Simulation summary

crystal	symmetry	system	functional	cell volume per atom [Å3/atom]	experiment
RePdAs	P31m	-	GGA-PBE	16	-
B1 zirconium nitride	-	pressure: 7.5 GPa	AM05	12	ZrN (Fm-3m) at ambient pressure: volume = 11.99 Å³/atom (diffraction)